CoFe (P2/c); PBEsol; volume per atom: 11 Å³/atom; vs expt.: CoFe (Pm-3m): volume = 11.66 Å³/atom (diffraction)